Simulation summary

formula; space group; system; method; remark; result; experiment
manganese disulfide; No. 205; lattice parameters set to MnSe2 values; LDA; -; magnetic moment 0.4 μB/atom; -
tantala; No. 8; under uniaxial strain of +0.8% in the [001] direction; SevenNet-0 (machine-learned potential); -; "energy relative to the unstrained cell 0.631 meV/atom; uniaxial stress, positive in tension 1.915 GPa"; -
Sc2H3P3O9; P63/m; +2.4% biaxial strain in the (0001) plane; SevenNet-0 (machine-learned potential); -; lowest optical phonon at the zone centre (negative if imaginary) 75.03 cm⁻¹; -
Mg2Pt; No. 180; -2% biaxial strain parallel to (10-10); WC; -; density of states within about 0.4 eV of the Fermi level 0.328 states/eV per atom; -
PbGeSiS6; No. 3; -; PBE; doubtful: the gap is so narrow that the bands may be inverted; electron effective mass 0.14 m_e; -
PbSnSe2; No. 166; under uniaxial strain of +2.4% in the [11-20] direction; PET-OMat-S (machine-learned potential); -; "energy relative to the unstrained cell 2.080 meV/atom; uniaxial stress, positive in tension 0.988 GPa"; -
WTeSe; -; two-dimensional (2D) nanosheet, biaxial strain ε∥ = +1.5%; PBEsol; -; ionization potential 4.9 eV; -
CrTiCN; No. 47; shear strain of +3% between the [010] and [001] directions; r2SCAN; -; "density of states within about 0.4 eV of the Fermi level 0.073 states/eV per atom; largest spin moment on one atom 2.531 μB"; -
HZO; No. 4; -; HSE06@PBE; -; calculated band gap 6.1 eV; -
BaSrHfNbO6; No. 216; -; r2SCAN+rVV10; -; density of states within about 0.2 eV of the Fermi level 0.236 states/eV per atom; -
MgPb2O3; -; sheet, on the lattice of MgSn2O3; PBE+D3(BJ); -; electron affinity 2.0 eV; -
α-zinc phosphide; -; under uniaxial strain of -3% in the [110] direction; LDA; doubtful: the gap is so narrow that the bands may be crossed or inverted; calculated band gap 0.1 eV; unstrained Zn3P2 (P42/nmc): band gap = 1.5 eV (300 K, direct)
defect chalcopyrite zinc indium telluride; -; -; HSE06@PBE; -; calculated smallest direct gap 1.575 eV; smallest direct gap = 1.87 eV (reflectivity)
Ba2TiSnO6; No. 123; -; r2SCAN+rVV10; -; volume 13 Å³/atom; -
HfTa2Nb4N7; No. 8; -; vdW-DF-C09; doubtful: it includes the strain energy of another functional's geometry; formation energy -1.6 eV/atom; -
Pt5NiGe3Si; No. 38; shear strain of +0.75% between the [010] and [100] directions; PBE; -; "density of states within about 0.2 eV of the Fermi level 0.404 states/eV per atom; energy relative to the unstrained cell 0.137 meV/atom; shear stress 0.372 GPa"; -
lithium bromide; No. 194; -; PBE; -; "lowest optical phonon at the zone centre (negative if imaginary) 70.09 cm⁻¹; mean electronic relative permittivity 3.439"; LiBr (Fm-3m): electronic permittivity = 3.16
TiWN2; No. 187; +2% biaxial strain parallel to (0001); PBE; doubtful: the average over energy may be far from the value at the Fermi level itself, and can even change the other way; density of states within about 0.2 eV of the Fermi level 0.460 states/eV per atom; -
Ti2Cd; No. 139; under 1.5 GPa; PBE; -; volume 18 Å³/atom; Ti2Cd (I4/mmm) at ambient pressure: volume = 18.36 Å³/atom (diffraction)
cobalt(II) telluride; No. 194; -; r2SCAN; -; calculated band gap 0.0 eV; -
SnCSi; No. 156; -; PET-MAD-S 1.6 (machine-learned potential); -; "shear modulus (Hill average) 65.04 GPa; Young's modulus (Hill average) 162.4 GPa; elastic constant C11 205.2 GPa; elastic constant C12 58.02 GPa; elastic constant C13 50.44 GPa; elastic constant C33 243.6 GPa"; -
SbAl3N4; P-43m; -; LDA; -; density of states within about 0.2 eV of the Fermi level 0.340 states/eV per atom; -
Sr2BiNbO6; No. 123; -; PBE; -; formation energy -2.3 eV/atom; -
AlB3N3As; No. 25; lattice parameters set to AlB3N3P values; r2SCAN+D3(BJ); -; "mean distance to the nearest neighbour 1.535 Å; mean distance from the As site to its 3 nearest neighbours 1.828 Å"; -